| formula | symmetry | functional | enthalpy of formation [eV/atom] | lab value |
|---|---|---|---|---|
| SrAg$_4$Ga$_2$ | Cmmm | r²SCAN | -0.24 | - |
| Sc3RhAg2 | Cmmm | r²SCAN | -0.52 | - |
| Tl$_2$VTe$_3$O$_{12}$ | R$\bar{3}$m | r²SCAN | -1.32 | - |
| RbTlSiSe$_2$S | C2/m | r2SCAN+rVV10 | -0.92 | - |
| PdPaBr$_6$ | C2/m | r2SCAN+rVV10 | -1.22 | - |
| SrCa$_3$Ti$_4$O$_{12}$ | Pm | r²SCAN | -3.44 | - |
| MgPt3 | I4/mmm | r²SCAN | -0.60 | MgPt3 (Pm-3m): formation enthalpy = -178 kJ/mol (at 298 K, by solution calorimetry) |
| Ba$_5$AuBi$_2$O | P4/mmm | r2SCAN+rVV10 | -1.43 | - |
| V3PdN | Cmcm | r²SCAN | -0.66 | - |
| Li3Mn2US6 | C2/m | r²SCAN | -1.45 | - |
| Cs6Rb2Au2O | C2/m | r²SCAN | -0.42 | - |
| Ba$_8$In$_3$Ga$_2$ | Cmmm | r²SCAN | -0.36 | - |
| BaCu$_2$Sb$_2$ | C2/m | r²SCAN | -0.55 | - |
| PrYbSe3 | Cmcm | r2SCAN+rVV10 | -2.07 | - |
| Sc2MnC3 | No. 55 | r²SCAN | -0.47 | - |
| Ti$_3$Nb$_3$Sb$_2$ | R32 | r²SCAN | -0.40 | - |
| Cu$_2$ZnF$_6$ | Pnnm | r2SCAN+U | -2.08 | - |
| Au2In3Ga9 | Immm | r²SCAN | -0.01 | - |
| K$_9$Y$_3$Si$_{12}$O$_{32}$F$_2$ | P$\bar{1}$ | r²SCAN | -3.04 | - |
| PbPuCl$_6$ | R$\bar{3}$ | r2SCAN+U | -1.77 | - |
| LaPdSn$_2$ | P2$_1$/m | r²SCAN | -0.85 | - |
| TiAl7 | Fm-3m | r²SCAN | -0.15 | - |
| ScMnGa$_5$ | P4/mmm | r²SCAN | -0.36 | - |
| Pb$_6$AmF$_{15}$ | R3m | r²SCAN | -2.80 | - |
| RbScPuCl$_6$ | P$\bar{3}$1c | r2SCAN+U | -2.37 | - |
| K3SbSe3 | P213 | r2SCAN+rVV10 | -1.13 | - |
| LiCeCuP$_2$ | P3m1 | r²SCAN | -0.99 | - |
| Mg$_3$Pd$_2$Cu | Cmmm | r²SCAN | -0.50 | - |
| CoMoO4Cl | No. 129 | r2SCAN+U+rVV10 | -1.41 | - |
| Sc3Mg3PtSi2 | P-62m | r²SCAN | -0.75 | - |
| Sc$_6$Sn$_5$ | Ibam | r²SCAN | -0.73 | - |
| BaMgSi | Pnma | r²SCAN | -0.42 | - |